Calculated properties

Compound, Symmetry, System, measured, Theory, Remark, Result
orthorhombic Ti2Hf3Nb2C7, Imm2, -, -, MACE-MPA-0 (machine-learned potential), -, shear modulus (VRH average) 191.2 GPa; polycrystalline Young's modulus (Hill) 465.2 GPa; Poisson's ratio from the Hill-averaged bulk and shear moduli 0.216; vL (polycrystal) 7.573 km s⁻¹; vt (polycrystal) 4.557 km s⁻¹; θD from the mean sound velocity 662.7 K
trigonal CdPbSeTe, P3m1, -, -, DFT (PBE), -, lowest zone-center optical phonon frequency (negative if imaginary) 15.43 cm⁻¹
B2 RhAl, Pm-3m, -, -, LAK, -, electronic density of states near the Fermi level (within about 0.2 eV) 0.238 states/eV per atom; avg. Fermi velocity vF 6.041 10⁵ m/s
orthorhombic LiAuTe, Cmcm, -, -, PET-OMat-S (machine-learned potential), doubtful, volume 24.7 A^3/atom
monoclinic Ni3Cu5, P2/m, +1.5% biaxial strain in the (010) plane, -, SevenNet-0 (machine-learned potential), -, E_strained − E_unstrained 3.100 meV/atom; mean in-plane normal stress in the tension-positive convention 2.922 GPa
SnS2 (tin(IV) sulfide), -, "atomically thin sheet, -0.8% uniaxial strain along a shortest lattice vector", -, WC, -, E_vac − E_CBM 5.24 eV
Sr4As2O, I4/mmm, -, -, DFT (PBEsol), doubtful: it includes the strain energy of another functional's geometry, formation enthalpy -1.64 eV atom⁻¹
hexagonal ordered WGe0.5Si0.5, P-6m2, -, -, DFT (PBEsol), -, B0 224 GPa
monoclinic TiVO4, P21/m, -3% uniaxial strain along [010], -, DFT (PBEsol), -, volume 15.6 A^3/atom
CdMg2ZnO4, Amm2, +1.2% biaxial strain in the (001) plane, -, DFT (PBEsol), -, lattice constant a 3.371 angstrom; b 7.982 angstrom; c lattice constant 8.111 angstrom; ρ_calc 4.420 g/cc; mean NN distance 1.993 angstrom; d_min(Zn–first shell) 1.994 angstrom
hexagonal close-packed nickel, -, -, "Ni (Fm-3m): ordered moment 0.6 μB (for Ni, reduced to saturation at 0 K)", DFT (PBE), -, electronic density of states near the Fermi level (within about 0.2 eV) 2.091 states/eV per atom; spin polarisation near the Fermi level -83.41 %; maximum site-projected spin moment 0.621 Bohr magnetons
hexagonal PtPdSi, P63/mmc, -, -, SevenNet-l3i5 (machine-learned potential), -, formation enthalpy -0.45 eV atom⁻¹